Fe5CoP3 (space group Amm2) was studied in r2SCAN, where its largest atomic moment equals 2.43 μB, its magnetisation equals 1.01 T, its size of the spin polarisation at Fermi level equals 45 % and its lead of parallel spins over the best other order equals 43 meV per magnetic atom.
Within r2SCAN, Na2TeO3 (space group P63) is found to have a net magnetic moment of 0.00 μB/atom.
Within PBE, Ta4B7 (space group P-6m2) is found to have a formation energy of -0.71 eV/atom.
Sc4N2S3 (space group C2/m) (compare: mixture) was studied in RPBE, where its volume in RPBE equals 18.10 Å³ per atom and its formation energy in RPBE equals -1.765 eV per atom.
Within r²SCAN+rVV10, Rb3La2Sb3 (space group Pmmn) is found to have a density of 4.21 g/cm³, an energy above competing phases of 180 meV/atom and a cohesive energy of 3.25 eV/atom.
WMn2B2 (space group P42/mnm) was studied in r2SCAN, where its largest atomic moment equals 2.46 μB, its magnetisation equals 1.00 T, its size of the spin polarisation at Fermi level equals 5 % and its lead of parallel spins over the best other order equals 61 meV per magnetic atom.
Within HSE06, RbBrCl2 (space group I4/mcm) is found to have a calculated least direct gap of 3.73 eV.
Within HSE06, BiIr2AsS2 (space group P21) is found to have a calculated least direct gap of 1.98 eV.
B3O4F (space group Cmc21) was studied in r2SCAN, where its formation energy equals -2.61 eV/atom.
Within PBE, NpIr2Si2 (space group I4/mmm) is found to have a density of 13.49 g/cm³, an energy above competing phases of -134 meV/atom, a cohesive energy of 6.55 eV/atom and a states at Fermi level of 0.88 per eV per atom.
Within r2SCAN, IrBeSi (space group Pnma) is found to have a volume of 12.0 Å³/atom.
CeCu3Cr4O12 (space group Im-3) was studied in r²SCAN+U, where its bulk modulus equals 228 GPa.
Within r2SCAN, LaPt2Si2 (space group I4/mmm) is found to have a volume of 18.3 Å³/atom.
Within r2SCAN, Ni2CuZn (space group P4/mmm) is found to have a formation energy of -0.10 eV/atom.
Li5BiI2 (space group P63/mmc) was studied in HSE06, where its calculated band gap equals 2.16 eV.
In the lab, Ni2B (I4/mcm) shows a bulk modulus of 236.8 GPa (powder, high-pressure X-ray diffraction). Within r2SCAN, Ni2B (space group I4/mcm) is found to have a bulk modulus of 277 GPa.